Calculated properties

According to rev-vdW-DF2, tetragonal CaHfLi₂Sn₄ (P4/mmm) (on the lattice of CaHfAg2Sn4) (remark: doubtful) has a density of states within about 0.2 eV of the Fermi level of 0.383 states/eV per atom. At the DFT (PBE) level, orthorhombic In₆AlGaP₈ (Amm2) (remark: doubtful) shows a density of states within about 0.4 eV of the Fermi level of 0.429 states/eV per atom. According to DFT (PBEsol), HfSiO4 (Cmmm) (at 3 GPa) has a lattice constant a of 6.296 Å, a lattice constant b of 6.466 Å, a lattice constant c of 2.932 Å, a density of 7.528 g/cm³ and a mean distance to the nearest neighbour of 1.837 Å. In experiments on HfSiO4 (zircon type (hafnon), I41/amd) at ambient pressure, the density is 6.97 g/cm³ (synthetic). According to DFT (PBE), hexagonal Sc₉W₄Co (P6₃/mmc) has a formation energy of 0.05 eV per atom. At the DFT (PBEsol) level, cubic rubidium nickel fluoride (RbNiF₃) (Pm3̄m) shows a net magnetic moment of 0.00 μB per atom. Experimentally, RbNiF3 (6H, P63/mmc) has a saturation moment per atom of 0.152 μB. At the SevenNet-0 (machine-learned potential) level, rhombohedral lithium niobate (R3c) (+0.8% uniaxial strain along [11-20]) shows a volume of 11.2 Å³ per atom. In the lab, unstrained LiNbO3 (R3c) shows a volume of 10.55 Å³/atom (diffraction). At the DFT (PBE) level, monoclinic Sc₄InAlN₆ (C2/m) (+1% uniaxial strain along [001]) shows a lattice constant a of 16.33 Å, a lattice constant b of 3.176 Å, a lattice constant c of 5.576 Å, a density of 4.955 g/cm³, a mean distance to the nearest neighbour of 2.201 Å and a shortest distance from Sc to its first shell of neighbours of 2.182 Å. According to DFT (r2SCAN), tetragonal CsTlFBr (P4mm) (remark: doubtful: it includes the strain energy of another functional's geometry) has a formation energy of -1.91 eV per atom. According to DFT (r2SCAN), cubic ScBa₂BiO₆ (Fm3̄m) (P4/mmm order with 100% unlike pairs) has a density of 7.006 g/cm³, a mean distance to the nearest neighbour of 2.272 Å and a lattice constant a of 8.397 Å. At the TPSS level, ZrNF (F-43m) shows a theoretical band gap of 3.37 eV. According to DFT (PBE), tetragonal HfTaPtZn (P4mm) has a formation energy of -0.33 eV per atom. At the DFT (r2SCAN) level, monoclinic Cu₂Ag₅In₃ (Pm) (at 1.5 GPa) shows a volume of 18.1 Å³ per atom. According to rSCAN, B2 NiMn (at 10 GPa) has a density of states within about 0.2 eV of the Fermi level of 0.582 states/eV per atom, a mean Fermi velocity of 4.330 10⁵ m/s, a spin polarisation near the Fermi level of -47.05 % and a largest spin moment on one atom of 3.693 μB. At the Stillinger-Weber (force field) level, trigonal CdHgZn₂Se₄ (P3m1) (+1% biaxial strain in the (11-20) plane) shows a volume of 25.5 Å³ per atom. According to DFT (PBE), monoclinic SnGe₂O₆ (C2) (+1% biaxial strain in the (010) plane) has a mean electron effective mass of 0.42 electron masses. At the DFT (LDA) level, rhombohedral Zn₂SSe (R3m) (remark: without LO-TO splitting) shows a highest zone-center phonon frequency of 318 cm⁻¹. At the HSE06@PBE level, hexagonal boron nitride (+0.75% uniaxial strain along [0001]) shows a theoretical band gap of 4.82 eV. Measurements on unstrained BN (hexagonal, P63/mmc) find a band gap of 6.0 eV (direct). According to DFT (PBE), tetragonal barium titanate (-3% uniaxial strain along [001]) has an energy relative to the unstrained cell of 2.657 meV/atom and a uniaxial stress, positive in tension of -2.075 GPa. According to PW91, cubic terbium arsenide (TbAs) (Fm3̄m) has a theoretical band gap of 0.00 eV. According to PBE+D3(BJ), 1T-tin diselenide (P3̄m1) (-2% uniaxial strain along [1-100]) has a lattice constant a of 3.788 Å, a lattice constant c of 6.058 Å, a density of 6.028 g/cm³, a mean distance to the nearest neighbour of 2.708 Å, a shortest distance from Sn to its first shell of neighbours of 2.708 Å and a longest distance from Sn to its first shell of neighbours of 2.731 Å. Experimentally, unstrained SnSe2 (P-3m1) has a = 3.811, c = 6.137 Å (powder X-ray diffraction). Experimentally, unstrained SnSe2 (trigonal, P-3m1) has a density of 6.01 g/cm³. According to DFT (PBEsol), trigonal titanium dioxide (TiO₂) (P3₂21) (on the lattice of GeO2) has a theoretical smallest direct gap of 3.578 eV. In the lab, unstrained TiO2 (anatase, I41/amd) shows a smallest direct gap of 3.5 eV. According to DFT (PBEsol), tetragonal PtCu (P4/mmm) (at 9 GPa) (remark: without LO-TO splitting) has a highest zone-center phonon frequency of 261 cm⁻¹. At the DFT (PBE) level, a 2D sheet of SbAsSeTe₂ shows an ionization potential of 4.96 eV. According to DFT (PBEsol), rhombohedral TiWC₂ (R3̄m) has a density of 10.59 g/cm³, a mean distance to the nearest neighbour of 2.153 Å, a lattice constant a of 3.044 Å, a lattice constant c of 14.99 Å and a mean distance from the Ti site to its 6 nearest neighbours of 2.150 Å.